We ran GGA-PBEsol on ScRh<sub>3</sub>B in Pm-3m and found that its calculated E<sub>g</sub> is 0.00 eV.
We ran GGA-PBEsol on BaAlGeH in P3m1 and found that its calculated E<sub>g</sub> is 0.67 eV.
When wurtzite BP (at 6 GPa) is calculated with HSE, the calculated E<sub>g</sub> is 1.51 eV. As measured, BP (F-43m) at ambient pressure has a band gap of 2.0 eV (300 K).
When TiNbMo<sub>2</sub> in Fm-3m is calculated with GGA-PBE, the calculated E<sub>g</sub> is 0.00 eV.
We ran PW91 on InBN<sub>2</sub> in P-4m2 (+1% biaxial strain parallel to (110)) and found that its calculated E<sub>g</sub> is 0.72 eV.
We ran GGA-PBE on ZnSe (at 1.5 GPa) and found that its calculated E<sub>g</sub> is 1.24 eV. Measurements on ZnSe (zincblende, F-43m) at ambient pressure find a band gap of 2.7 eV (298 K).
When NbMoN2 in Pmm2 is calculated with LDA, the calculated E<sub>g</sub> is 0.00 eV.
We ran LDA (VWN) on TiAl<sub>2</sub> in Cmmm and found that its calculated E<sub>g</sub> is 0.00 eV.
When ordered Sn<sub>0.25</sub>Si<sub>0.75</sub> in Fmm2 (+1% biaxial strain parallel to (001)) is calculated with optB88-vdW, the calculated E<sub>g</sub> is 0.16 eV.
We ran GGA-PBEsol on LaGa<sub>2</sub> in P6/mmm and found that its calculated E<sub>g</sub> is 0.00 eV. Experimentally, it has a band gap of 0 eV (a metal, no gap).
When PtRuAgAl in F-43m is calculated with LDA, the calculated E<sub>g</sub> is 0.00 eV.
When NbFeSb in F-43m is calculated with LDA, the calculated E<sub>g</sub> is 0.49 eV. As measured, NbFeSb (F-43m) has a band gap of 0.51 eV (at an unstated temperature, from high-temperature transport measurements).